Computed values

Within PET-MAD-S 1.6 (machine-learned potential), rutile-type ZrO2 (+3.6% biaxial strain in the (001) plane) is found to have a V/N of 13.5 Å3/atom. Experiment gives unstrained ZrO2 (P21/c) a volume of 11.72 Å³/atom (diffraction).
Mg3HgS2Se2 (P3m1) (-1% biaxial strain in the (11-20) plane) was studied in r²SCAN, where its V/N equals 25.0 Å3/atom.
NbTaN (P3m1) (-1% uniaxial strain along [0001]) was studied in PET-OMAD-S (machine-learned potential), where its V/N equals 13.2 Å3/atom.
Within GGA-PBEsol, NaBaZrBiO6 (F-43m) (+0.5% biaxial strain in the (001) plane) is found to have a V/N of 14.5 Å3/atom.
Ruddlesden-Popper Zr2Ba3S7 (I4/mmm) was studied in GGA-PBEsol, where its V/N equals 26.0 Å3/atom. In the lab, it shows a volume of 26.55 Å³/atom (295 K, diffraction).
Within GGA-PBEsol, Sc2O3 (R3m) (-1% uniaxial strain along [1-100]) is found to have a V/N of 12.0 Å3/atom. Measurements on unstrained Sc2O3 (Ia-3) find a volume of 11.89 Å³/atom (296 K, diffraction).
Within PET-OMat-S (machine-learned potential), Mn2VSi (Fm-3m) is found to have a V/N of 11.4 Å3/atom.
Ni8PtFe3 (Pmmm) (+3% biaxial strain in the (001) plane) was studied in MACE-MPA-0 (machine-learned potential), where its V/N equals 11.9 Å3/atom.
AlGaO3 (Cm) was studied in PET-OMat-S+D3(BJ) (machine-learned potential), where its V/N equals 10.1 Å3/atom.
Within DFT-LDA, Zn5Mg3O8 (Pm) (-1% uniaxial strain along [001]) is found to have a V/N of 11.4 Å3/atom.
antifluorite Mg2C was studied in GGA-PBEsol, where its V/N equals 13.3 Å3/atom.
cubic GaAs was studied in GFN1-xTB (tight binding), where its V/N equals 24.1 Å3/atom. Experiment gives it a volume of 22.59 Å³/atom (diffraction).
Within GGA-PBE, Al3P2As (P3m1) (+1.5% uniaxial strain along [1-100]) is found to have a V/N of 21.9 Å3/atom.
NiBaS2 (P4/nmm) (-1% uniaxial strain along [001]) was studied in WC, where its V/N equals 20.7 Å3/atom. Measurements on unstrained NiBaS2 (P4/nmm) find a volume of 21.82 Å³/atom (diffraction).
NiAs-type CrSb (P63/mmc) (no spin) was studied in GGA-PBEsol, where its V/N equals 18.0 Å3/atom. Experiment gives CrSb (P63/mmc) a volume of 19.88 Å³/atom (diffraction).
Within GGA-PBEsol, Cu6MoNb (P-6m2) (at 8 GPa) is found to have a V/N of 12.3 Å3/atom.